Simulation summary

| compound | symmetry | system | method | mean atomic volume [A^3/atom] | experimental value |
|---|---|---|---|---|---|
| ZrSiO4 (zirconium(IV) silicate) | F-43m | - | rigid-ion Morse (force field) | 24 | ZrSiO4 (I41/amd): volume = 10.93 Å³/atom (diffraction) |
| 2H-tungsten(IV) selenide | - | +0.5% (0001) biaxial strain | PBE+D3(BJ) | 20 | unstrained WSe2 (P63/mmc): volume = 20.26 Å³/atom (diffraction) |
| PtNiSi2 | Pmc2_1 | - | PET-OMat-S (machine-learned potential) | 14 | - |
| Sr4Co5As5 | Cmcm | - | PBE | 20 | - |
| Mn2HgTe3 | I-4m2 | FM ordering | PBEsol | 32 | - |
| TaRu3 | Pm-3m | - | LDA | 14 | - |
| Ti7C3N4 | R3m | - | PET-MAD-S 1.6 (machine-learned potential) | 10 | - |
| KZn2Ga2 | P4/nmm | - | SevenNet-l3i5 (machine-learned potential) | 23 | - |